| crystal | symmetry | system | method | result | measured |
|---|---|---|---|---|---|
| monoclinic cobalt monogermanide | - | compare: structure | DFT-PBEsol | volume calculated with the PBEsol functional 12.83 Å3/atom; E_f (PBEsol) -0.291 eV/atom | - |
| Cu2MgSiSe4 | Pmn21 | compare: mixture | DFT-PBEsol | volume calculated with the PBEsol functional 21.58 Å3/atom; E_f (PBEsol) -0.517 eV/atom | volume = 21.98 Å³/atom (293 K, diffraction) |
| InGe6Te8 | R-3 | compare: mixture | DFT-PBEsol | volume calculated with the PBEsol functional 28.68 Å3/atom; E_f (PBEsol) -0.029 eV/atom | - |
| Ba3Ir4In4 | I-43m | compare: mixture | DFT-PBEsol | volume calculated with the PBEsol functional 25.27 Å3/atom; E_f (PBEsol) -0.309 eV/atom | - |
| Zr3SiO8 | I-42m | compare: elements | DFT-PBEsol | volume calculated with the PBEsol functional 10.61 Å3/atom; E_f (PBEsol) -3.333 eV/atom | - |
| Al6Mn | Cmcm | compare: mixture | DFT-PBEsol | volume calculated with the PBEsol functional 15.01 Å3/atom; E_f (PBEsol) -0.162 eV/atom; largest atomic magnetic moment calculated with the PBEsol functional 0.00 Bohr magnetons | formation enthalpy = -0.134 eV/atom (298 K) |
| Co4Fe5 | I4/mmm | compare: elements | DFT-PBEsol | volume calculated with the PBEsol functional 10.96 Å3/atom; E_f (PBEsol) 0.015 eV/atom; largest atomic magnetic moment calculated with the PBEsol functional 2.67 Bohr magnetons | - |
| Ta2Sr4O9 | P-3c1 | compare: structure | DFT-PBEsol | volume calculated with the PBEsol functional 15.02 Å3/atom; E_f (PBEsol) -3.043 eV/atom | - |